First-principles data

Sr2CuAg (space group P4/mmm) was studied in LDA, where its atomic volume equals 25.4 Å³ per atom. Within r2SCAN, barium tin oxide (space group Cmcm) is found to have an atomic volume of 14.6 Å³ per atom. As measured, BaSnO3 (Pm-3m) has a volume of 13.87 Å³/atom (diffraction). CaMgGe (space group P4/nmm) was studied in r2SCAN-L, where its atomic volume equals 23.2 Å³ per atom. Ba2H3Br (space group P-3m1) was studied in HSE06, where its atomic volume equals 21.9 Å³ per atom. As measured, Ba2H3Br (P-3m1) has a volume of 21.56 Å³/atom (diffraction). Within PBEsol, K2Li2ZrSe4 (space group C222) is found to have an atomic volume of 27.7 Å³ per atom. Ba2TiSnS6 (space group R-3) was studied in HSE06, where its atomic volume equals 23.6 Å³ per atom. Within r2SCAN, SrSnSeTe (space group Pmm2) is found to have an atomic volume of 33.7 Å³ per atom. BaSr2Zn (space group P4/mmm) was studied in MACE-MPA-0 (machine-learned potential), where its atomic volume equals 43.2 Å³ per atom.